DFT results

YScGaN3 [Imm2, orthorhombic] by PBE → theoretical minimum direct energy gap 1.607 eV
PbIrAs2 [R3m, rhombohedral], pressure: 4 GPa by r2SCAN → DOS within ~0.2 eV of E_F 0.444 states/eV per atom, average Fermi velocity 5.656 10⁵ m/s
MoSSe [P63mc], +2.25% biaxial strain in the (0001) plane by PET-MAD-S 1.6+D3(BJ) (machine-learned potential) → atomic volume 19.8 Å3/atom
In2AlP2As [P3m1] by PBE → K_0 61 GPa
GdCo2SnGe [I4mm, tetragonal] by PET-OMat-S (machine-learned potential) → E_form -0.43 eV atom⁻¹
t-Te, -1.6% equibiaxial strain in (0001) by r2SCAN+D3(BJ) → atomic volume 33.3 Å3/atom; vs expt.: unstrained Te (P3221): volume 33.77 Å³/atom (diffraction)
ordered Hf0.5Zr0.5Si [P4/mmm, tetragonal] by r2SCAN → DOS within ~0.2 eV of E_F 0.211 states/eV per atom, average Fermi velocity 4.198 10⁵ m/s
Mg [C2/m, monoclinic] by PBE → K_0 37 GPa; vs expt.: Mg (hcp, P63/mmc): bulk modulus 35.6 GPa (298 K, annealed)
ordered HfSe0.75S1.25 [Cm, monoclinic] by PBEsol+D3(BJ)-ATM → atomic volume 21.4 Å3/atom
SnSi2Ge3 [Imm2, orthorhombic], -1.2% equibiaxial strain in (001) by PBE → elastic strain energy 2.696 meV/atom, average in-plane stress (tensile positive) -1.497 GPa
H2MnO2, sheet, both in-plane lattice constants changed by +2% by PW91 (remark: without LO-TO splitting) → highest optical phonon frequency at Γ 3646 1/cm
KLaSn2O6 [P4/mmm, tetragonal], -0.8% equibiaxial strain in (100) by PBEsol+D3 → theoretical bandgap 1.37 eV
ordered Ge0.75Si0.25 [P-4m2, tetragonal], +2% axial strain along [001] at fixed cross-section by r2SCAN → elastic strain energy 4.016 meV/atom, uniaxial stress (tension positive) 2.687 GPa
InGaAl3As5 [R3m], +0.75% biaxial strain in the (0001) plane by HSEsol → theoretical bandgap 0.99 eV
Y6InAlN8 [P-42m] by LDA → directional harmonic mean hole mass ⟨1/m_h*⟩⁻¹ 1.532 m₀
GdYO2 [R3m, rhombohedral] by PBE → average Fermi velocity 1.627 10⁵ m/s, maximum atom-resolved spin moment 6.896 Bohr magnetons
CaHgSnSe3 [P-6, hexagonal] by PBE → ρ 4.718 g/cc, mean NN distance 2.784 Å, unit-cell parameter a 7.402 Å, c lattice constant 4.423 Å, avg. NN distance at the Sn site (3 neighbors) 2.505 Å
Co2Ag [I4/mmm, tetragonal], -2.4% equibiaxial strain in (001) by EAM (force field) → elastic strain energy 6.366 meV/atom, average in-plane stress (tensile positive) -3.377 GPa
BaSrCrBiS6 [F-43m, cubic] by PBE → E_form -0.86 eV atom⁻¹
Bi2PCl2I, sheet by revPBE+D3(BJ) → ionization energy 4.99 eV
CaGaScN2 [R3m] by PBE → atomic volume 14.5 Å3/atom
B2 MgY [Pm-3m] by PET-OMat-S (machine-learned potential) → atomic volume 27.4 Å3/atom; vs expt.: volume 27.37 Å³/atom (diffraction)
ordered In0.8Ga0.2Bi [R3m, rhombohedral] by PBE → atomic volume 38.9 Å3/atom
CoCdO2 [R-3m], on the lattice of CoNiO2 by PBE+U → magnetic moment per atom 0.75 Bohr magnetons per atom
willemite-II Si3N4, pressure: 15 GPa by SevenNet-0+D3(BJ) (machine-learned potential) → enthalpy relative to the P63/m phase -9.810 meV/atom
Ti2CN [P4/mmm, tetragonal] by PBE → DOS within ~0.2 eV of E_F 0.309 states/eV per atom, average Fermi velocity 6.091 10⁵ m/s
Cu2In2SSe3 [C2, monoclinic] by PET-MAD-S 1.6 (machine-learned potential) → lowest optical-branch frequency at the BZ center (negative for an imaginary mode) 54.66 1/cm
CaFe2ZrO6 [R32] by PBEsol → atomic volume 10.2 Å3/atom
alpha′-NaV2O5, pressure: 3 GPa by PBEsol → longest center-to-vertex distance in the V coordination polyhedron 1.964 Å, volume strain ε_V -7.719 %
MnZn3 [P4/mmm], +0.8% biaxial strain in the (001) plane by PBE → DOS within ~0.4 eV of E_F 0.425 states/eV per atom, maximum atom-resolved spin moment 2.836 Bohr magnetons, elastic strain energy 0.514 meV/atom, average in-plane stress (tensile positive) 0.940 GPa; vs expt.: unstrained MnZn3 (α): ordered moment 2.5 μB (for Mn, neutron diffraction)
Zr5CN4 [C2/m, monoclinic], +2% equibiaxial strain in (100) by r2SCAN → atomic volume 12.6 Å3/atom
SrCaCd2O4 [P4/mmm, tetragonal] by PBE → DOS within ~0.2 eV of E_F 0.090 states/eV per atom